Computed values

HSE06 gives orthorhombic ScVO4 (Cmcm) (remark: without LO-TO splitting) a highest zone-center phonon of 970 cm⁻¹. Experimentally, ScVO4 (I41/a) has a highest zone-centre phonon of 826.1 cm⁻¹ (powder, Raman).
r2SCAN predicts that Lu2Mn3NiSi4 (C222) (remark: doubtful) has a lowest optical phonon at the zone centre (negative if imaginary) of 93.32 cm⁻¹.
r2SCAN gives orthorhombic Y4Se3SCl4 (Fmm2) (remark: doubtful) an electron effective mass of 1.47 electron masses.
LDA gives hexagonal CdZnSSe (P6_3mc) (at the lattice parameters of MgZnSSe) a calculated band gap of 1.23 eV. In the lab, Cd0.5Zn0.5S0.5Se0.5 (wurtzite, P63mc) shows a band gap of 2.45 eV (film, 300 K, optical transmission).